{"formula": "Be2SeS", "sg": "R3m", "xc": "hybrid DFT (HSE06)", "calculated band gap [eV]": 3.47}
{"formula": "NbNiGe", "sg": "Pnma", "xc": "DFT (r2SCAN)", "magnetic moment [μB per atom]": 0.00}
{"formula": "KCo₂Se₂", "sg": "I4/mmm", "xc": "DFT (r2SCAN)", "bulk modulus [GPa]": 42}
{"formula": "rock-salt InP", "sg": "Fm-3m", "case": "(110) surface", "xc": "DFT (r2SCAN)", "work function [eV]": 4.56, "measured": "InP (F-43m): work function = 4.65 eV ((110) face)"}
{"formula": "CaLaCoNbO₆", "sg": "Pc", "xc": "DFT (r2SCAN)", "magnetic moment [μB per atom]": 0.00}
{"formula": "Sr₄V₄O₁₁", "sg": "Pm", "xc": "hybrid DFT (HSE06)", "formation energy [eV per atom]": -2.85}
{"formula": "B20 MnSi", "sg": "P2₁3", "xc": "the RPA on a reaction (on r2SCAN's orbitals)", "energy given off on taking up N2 by the RPA [eV per molecule]": 3.15}
{"formula": "BiSc₄Te₃", "sg": "I4/mmm", "xc": "r2SCAN+rVV10", "bulk modulus [GPa]": 69}
{"formula": "Co₃Si", "sg": "P6₃/mmc", "xc": "revTPSS", "magnetic moment [μB per atom]": 0.00}
{"formula": "K₂NaAlO₃", "sg": "C2/m", "case": "(11-1) facet", "xc": "DFT (r2SCAN)", "surface energy [J/m²]": 0.46}
{"formula": "CuZn₂AlS₄", "sg": "I-42m", "xc": "hybrid DFT (HSE06)", "calculated band gap [eV]": 3.09}
{"formula": "MgZr₃Zn₄", "sg": "I4/mmm", "xc": "ab initio molecular dynamics (r2SCAN, at a learned potential's melting point)", "volume of the crystal at the calculated melting point, by ab initio dynamics [Å³ per atom]": 18.75}
{"formula": "MnSeO₃", "sg": "Pnma", "xc": "r2SCAN+U", "density [g/cm³]": 4.87, "energy above competing phases [meV/atom]": 10}
{"formula": "Mn₃Al₂B₂", "sg": "Cmmm", "case": "(101) facet", "xc": "DFT (r2SCAN)", "surface energy [J/m²]": 1.85}
{"formula": "Ti4MoCo", "sg": "Cmmm", "case": "(001) surface", "xc": "DFT (r2SCAN)", "surface energy [J/m²]": 2.04}
{"formula": "LiFeGeO4", "sg": "Imma", "xc": "hybrid DFT (HSE06)", "formation energy [eV per atom]": -1.85}
{"formula": "L10 MnGa", "sg": "P4/mmm", "xc": "DFT (r2SCAN)", "shear modulus [GPa]": 69, "Young's modulus [GPa]": 168}
{"formula": "Rb₃Hg₄Bi₂", "sg": "C2/m", "case": "(112) facet", "xc": "r2SCAN+rVV10", "surface energy [J/m²]": 0.35}
{"formula": "Hf₂TcZn", "sg": "Fm-3m", "xc": "DFT (r2SCAN)", "magnetic moment [μB per atom]": 0.00}
{"formula": "Mg₃O(OH)₄", "sg": "P-3m1", "xc": "rev-vdW-DF2", "formation energy [eV per atom]": -1.98}
{"formula": "TaOs₃", "sg": "Pm-3m", "xc": "DFT (r2SCAN)", "shear modulus [GPa]": 180, "Young's modulus [GPa]": 462}
{"formula": "Ti₅Al₂C₃ MAX phase", "xc": "DFT (r2SCAN)", "shear modulus [GPa]": 132, "Young's modulus [GPa]": 310}
{"formula": "Sr₃Mg₂Al₉", "sg": "Immm", "xc": "DFT (r2SCAN)", "volume [Å³ per atom]": 22.8}
{"formula": "YCo3B2", "sg": "P6/mmm", "xc": "DFT-PBEsol", "volume [Å³ per atom]": 10.5, "measured": "volume = 11.01 Å³/atom (diffraction)"}